compound  symmetry  case  measured  functional  remark  result
HfSiC$_2$  Cm  Ga$_{\mathrm{Si}}$ (site 1 of 4), on 1 of 12 sublattice sites  -  PET-OMAD-S (machine-learned potential)  -  substitution energy 1.4 eV
Al$_3$N$_2$P  P3m1  neutral V$_{\mathrm{Al}}$ (site 6 of 6), 36-atom supercell, elemental reference states  -  DFT (PBE)  -  defect formation energy 0.5 eV
Hf$_2$CN  R$\bar{3}$m  neutral N$_{\mathrm{C}}$, 28-atom supercell, elemental reference states  -  PW91  doubtful: it includes the strain energy of another functional's geometry  defect formation energy -1.8 eV
ZrN  -  (10-10) film, about 8 Å thick, with Mo for the outermost Zr  -  DFT (PBEsol)  -  net moment 0.1 μB/atom
SiGe  Pmma  (100) surface, 7.9 Å film, hydrogen-capped  -  PET-OMAD-S (machine-learned potential)  -  surface energy relative to the bulk and H2 molecules 0.222 J/m²
Ca$_3$Zn$_6$As$_3$BiP$_2$  P31m  -  -  optB88-vdW  doubtful: it includes the strain energy of another functional's geometry  energy of formation -0.6 eV/atom
Y2Sc4InGaN8  Pm  -  -  DFT (PBEsol)  -  density 5.699 g/cm³; mean distance to the nearest neighbour 2.247 Å; lattice constant a 5.631 Å; lattice constant b 3.250 Å; lattice constant c 10.58 Å; β of the conventional cell 100.2 °
Ru$_2$FePb (110) surface  Fm$\bar{3}$m  11.0 Å thick  -  DFT (PBEsol)  -  work function 4.5 eV
ordered Sn$_{0.5}$Ge$_{0.5}$O$_2$  Cmmm  -  -  DFT (PBE)  -  bulk modulus 173 GPa
ordered Mg$_{0.5}$Cd$_{0.5}$Te  P3m1  Bi$_{\mathrm{Mg}}$, on 1 of 9 sublattice sites  -  DFT-LDA  doubtful: it includes the strain energy of another functional's geometry  substitution energy 3.2 eV
ScZrCu$_2$Si$_4$  P4mm  -  -  DFT (PBEsol)  -  density of states within about 0.4 eV of the Fermi level 0.446 states/eV per atom
YLuAl2O6  R32, no. 155  -  -  SCAN  -  calculated band gap 6.0 eV
Hf3TiO8  I-42m  neutral Hf vacancy (8-fold site), 24-atom cell  -  DFT (PBEsol)  -  largest spin moment on one atom 0.425 μB
SnPtS$_4$  -  2D slab  -  DFT-LDA  -  ionization energy 6.2 eV
TaTiSi$_2$  -  (100)-oriented film, around 10 Å in thickness, indices relative to the ordered structure's axes, outermost Ti exchanged for Zr  -  DFT (PBE)  -  density of states within about 0.2 eV of the Fermi level 0.563 states/eV per atom
Ir4In5Ga3  P-43m  neutral H interstitial, 48-atom cell, from the pure elements  -  PET-OMAD-S (machine-learned potential)  -  defect formation energy 0.2 eV
Al$_3$PAs$_2$  P3m1  -  -  PBE+D3(BJ)  -  calculated band gap 1.4 eV
Pb$_2$O$_3$ (dilead trioxide)  P2$_1$/c  -  -  r2SCAN meta-GGA  -  calculated smallest direct gap 1.331 eV
HfMoN$_2$  P$\bar{6}$m2  -  -  AM05  doubtful: it includes the strain energy of another functional's geometry  energy of formation -1.0 eV/atom
AlVC$_2$ (11$\bar{2}$0) surface  P3m1  5.1 Å thick  -  DFT (PBE)  -  density of states within about 0.2 eV of the Fermi level 0.392 states/eV per atom
ordered In$_{0.5}$Ga$_{0.5}$Sb  P3m1  -  -  PET-OMat-S (machine-learned potential)  -  shear modulus (Hill average) 20.90 GPa; Young's modulus (Hill average) 53.17 GPa; elastic constant C11 68.31 GPa; elastic constant C12 27.70 GPa; elastic constant C13 19.06 GPa; elastic constant C33 81.36 GPa
CaSnF2I2  P4mm  -  -  rev-vdW-DF2  -  lattice constant a 4.066 Å; lattice constant c 9.005 Å; density 5.027 g/cm³; mean distance to the nearest neighbour 2.704 Å; mean spacing of the layers 9.005 Å
FePd (iron palladium)  R$\bar{3}$m  -  Fe0.5Pd0.5 (alloy, Fm-3m): saturation moment per atom = 1.586 μB  DFT (PBEsol)  -  net moment 1.6 μB/atom
ordered In$_{0.4}$Ga$_{0.6}$As  C2  -  -  DFT (PBEsol)  -  shortest distance between two atoms 2.463 Å